DFT results

1. Ti3Ir2NiGa3 [P-62m], (10-10) surface, 18.4 Å film: HSE06 hybrid DFT calculated band-gap energy 0.00 eV
2. Au2Al [Fmmm]: HSE06 hybrid DFT calculated band-gap energy 0.00 eV; vs measured: Au2Al (phase not stated): band gap = 0 eV (metallic, no gap)
3. AgAuCuSn [P21/m]: BLYP calculated band-gap energy 0.00 eV
4. VPt6Pd intermetallic [P4/mmm]: LAK calculated band-gap energy 0.00 eV
5. Fe (iron), (0001)-cut slab, approx. thickness 8 Å, Ag instead of the outermost Fe: LDA+SOC calculated band-gap energy 0.00 eV
6. Sc2RuZn4 intermetallic [P4/nmm], (100) surface plane, 13.4 Å thick: r2SCAN meta-GGA calculated band-gap energy 0.00 eV
7. yttrium gallium selenide Y3GaSe2 [Immm], (010) surface plane, 11.5 Å thick: HSE06 hybrid DFT calculated band-gap energy 0.00 eV
8. BaAl2O4 (barium monoaluminate) [Ama2]: HSE06 hybrid DFT calculated band-gap energy 5.60 eV; vs measured: BaAl2O4 (P63): optical gap = 6.5 eV (roughly, at 10 K, by ultraviolet excitation spectroscopy, on a powder)
9. scandium gold selenide Sc4AuSe3 [P2/c], (010) surface plane, 7.7 Å thick: DFT (PBEsol) calculated band-gap energy 0.00 eV
10. PdCu5Zn6 intermetallic [Cmmm], (010) surface plane, 17.2 Å thick: r2SCAN meta-GGA calculated band-gap energy 0.00 eV
11. niobium molybdenum ruthenium carbide NbMoRuC [P-6m2]: r2SCAN meta-GGA calculated band-gap energy 0.00 eV
12. Nb5Rh intermetallic [P2/m]: r2SCAN meta-GGA calculated band-gap energy 0.00 eV